Calculated properties

CdSn$_5$O$_6$ [Cm, No. 8], -0.75% uniaxial strain parallel to [100]; HSE06+D3(BJ); computed energy gap 1.04 eV
PbHfO$_3$ [P4mm, No. 99], fixed PbTiO$_3$ cell; DFT-HSE06; computed energy gap 3.08 eV; vs experimental value: unstrained PbHfO3 (perovskite, Pbam): band gap = 3.4 eV (optical measurement)
CoAl [R$\bar{3}$m, No. 166], collinear AFM, moments changing sign from one (11$\bar{2}$0) plane to the next; DFT (LDA); net magnetization 0.00 μB per atom
MgCd2ZnS4 [Pm], +1.2% biaxial strain in the (001) plane; DFT-PBEsol; distance from cadmium to the furthest atom in its first coordination sphere 2.532 Å; strain perpendicular to the (001) plane -1.266 %
ThOs$_2$Si$_2$ [I4/mmm, No. 139], +3% uniaxial strain parallel to [001]; DFT-r2SCAN; unit-cell parameter a 4.193 Å; unit-cell parameter c 10.05 Å; ρ$_{calc}$ 12.57 g cm⁻³; mean nearest-neighbor separation 2.573 Å; shortest bond length from Th to its first coordination sphere 3.253 Å; distance from thorium to the furthest atom in its first coordination sphere 3.687 Å; vs experimental value: unstrained ThOs2Si2 (I4/mmm): a = 4.19 Å
BaPbH$_6$ [R$\bar{3}$m, No. 166], P = 8 GPa; DFT-PBEsol; unit-cell parameter a 6.779 Å; unit-cell parameter c 6.671 Å; ρ$_{calc}$ 6.578 g cm⁻³; mean nearest-neighbor separation 1.988 Å; shortest bond length from Ba to its first coordination sphere 2.455 Å; distance from barium to the furthest atom in its first coordination sphere 2.551 Å
cubic LaH$_3$; DFT-r2SCAN; atomic volume 10.8 Å³ per atom
calcite-type ScBO$_3$, [0001], [1$\bar{1}$00] shear strain component = +3.6%; DFT-PBEsol; mean clamped-ion dielectric constant 3.956; n$_{avg}$ (long-wavelength limit, mean over directions) 1.989; vs experimental value: unstrained ScBO3 (calcite type, R-3c): refractive index = 1.872 (in the basal plane)
HgAgBrI [P3m1, No. 156], P = 1.5 GPa; PBE+D3(BJ); relative volume change -5.977 %
Na3V6N11 [P4bm], at 2.5 GPa; HSEsol; computed E$_g$ (direct) 2.062 eV
GaP [Pa-3]; PET-MAD-S 1.6 (machine-learned potential); empirically predicted hardness H$_V$ 9.083 GPa; longitudinal sound speed in the polycrystalline material 5.947 km s⁻¹; v$_t$ (polycrystal) 3.674 km s⁻¹; Debye temperature Θ$_D$ from the average sound velocity 454.1 K; vs experimental value: GaP (F-43m): longitudinal speed of sound = 6.3 km/s, transverse speed of sound = 3.75 km/s; GaP (sphalerite, F-43m): Debye temperature = 446 K; GaP (zinc-blende, F-43m): Knoop hardness = 950 kgf/mm², or 9.32 GPa
rock-salt ScBi [Fm$\bar{3}$m, No. 225], +1% strain along the [111] axis, no transverse cell relaxation; DFT-PBE; min. optical phonon freq. at Γ (imag. as negative) 175.7 cm-1
In$_2$AlP$_3$ [P$\bar{3}$m1, No. 164], P$\bar{3}$m1 ordering, 17% unlike pairs; DFT-PBE; average DOS within approximately ±0.4 eV of the Fermi level 0.400 states/eV per atom; relative energy vs. the P$\bar{3}$m1 ordering with 33% heteroatomic pairs 4.746 meV per atom
Mg$_3$Hg$_3$Se$_5$S [Cm, No. 8]; HSE06@PBE; computed E$_g$ (direct) 1.123 eV
Zr$_4$Al$_3$ [P6/mmm, No. 191], biaxially strained by -2.4% in the (0001) plane; EAM (force field) (remark: doubtful: it relaxed to a cell whose proportions differ from the given one's by over 8%); atomic volume 20.0 Å³ per atom
CuAlI$_3$Br [Cm, No. 8], P = 1 GPa; PBE+D3(BJ); relative volume change -4.572 %
ordered Zr$_{0.5}$Ti$_{0.5}$Ge$_{0.5}$Si$_{0.5}$O$_4$ [I$\bar{4}$m2, No. 119], P = 10 GPa; PW91; atomic volume 10.8 Å³ per atom
PtCuAl2 [P-3m1]; DFT-PBE; atomic volume 16.6 Å³ per atom
InBNP [R3m, No. 160]; DFT (LDA); modulus of rigidity (Hill average) 78.94 GPa; Hill-averaged Young's modulus 199.2 GPa; elastic constant C$_{11}$ 255.7 GPa; elastic constant C$_{12}$ 72.24 GPa; elastic constant C$_{13}$ 64.72 GPa
Fe$_2$Co$_2$Ni [I4mm, No. 107]; MACE-MPA-0 (machine-learned potential) (remark: without LO-TO splitting); ω$_{max}$(Γ) 242 cm-1
ordered In$_{0.5}$Ga$_{0.5}$Se [P4/mmm, No. 123], biaxially strained by +4.5% in the (001) plane; PET-OMAD-S (machine-learned potential); atomic volume 23.7 Å³ per atom
ScAlN2 [P3m1], +3.6% uniaxial strain along [11-20], other dimensions held; vdW-DF2; ΔE vs. the undeformed cell 11.88 meV per atom; uniaxial stress (tension positive) 7.737 GPa
Zn4GeSiO8 [I-4]; DFT-PBEsol; computed energy gap 2.29 eV
Ge$_5$Si$_2$C$_3$ [Cm, No. 8]; PET-MAD-S 1.6 (machine-learned potential); atomic volume 14.1 Å³ per atom